Computed values

A sheet of Bi2Sb2Se3Te3 (C2/m) (2 layers) was studied in HSE, where its calculated lowest direct bandgap equals 0.673 eV.
Within DFT-LDA, a two-dimensional crystal of MoSeTe (R3m, no. 160) (1 layer) is found to have a calculated lowest direct bandgap of 1.372 eV.
Within rev-vdW-DF2, a two-dimensional crystal of GeCrTe3 (R-3, no. 148) (2 layers) is found to have an energy of cleavage of 0.3 J m-2.
Within r²SCAN, Hg7Se2Te5 (Cm, no. 8) is found to have a volume per atom of 34 Å³/atom.
A neutral S-site vacancy (VS) in a sheet of zirconium disulfide (ZrS2) (under -0.75% of biaxial strain in its plane, 36-atom cell, S-rich) was studied in GGA-PBEsol, where its formation energy E_f equals 2.8 eV.
The (001) surface plane of titanium aluminide (TiAl) (C2/m, no. 12) (13.0 Å film) was studied in DFT-LDA, where its near-Fermi-level density of states (DOS, window half-width ≈ 0.2 eV) equals 0.884 states/eV per atom.
Within SevenNet-l3i5+D3(BJ) (machine-learned potential), Hg3BiSbS2Cl8 (Cm, no. 8) is found to have a bulk modulus K of 29 GPa.
A neutral Sn-on-Pb antisite defect (SnPb) in Pb2SnTiO6 (Pm, no. 6) (30-atom cell) was studied in HSEsol, where its calculated widest gap in the density of states around EF equals 2.738 eV and its calculated E_LUMO − E_HOMO equals 2.738 eV.
Experimentally, In2Ge2O7 (C2/m) has a = 6.647, b = 8.773, c = 4.918 Å (300 K, X-ray diffraction, on the paper's own axes). thortveitite-type In2Ge2O7 (C2/m) was studied in GGA-PBE, where its length of lattice vector a equals 6.765 Å, its b equals 8.972 Å and its c equals 5.009 Å.
The (100) surface plane of diindium pentatelluride (In2Te5) (I4/m, no. 87) (8.0 Å film) was studied in GGA-PBEsol, where its average distance from each atom to its closest neighbor equals 2.771 Å, its z_max − z_min of the slab's atomic positions equals 7.224 Å and its shortest interatomic contact equals 2.743 Å.
A Mg-on-Cd substitution (MgCd) (12-fold site) in KCd13 (Fm-3c, no. 226) (1 in 26) was studied in PET-OMat-S (machine-learned potential), where its substitution energy E_sub equals -0.4 eV.
A two-dimensional crystal of ZrSnS4 was studied in r2SCAN+rVV10, where its VBM depth below vacuum equals 6.9 eV.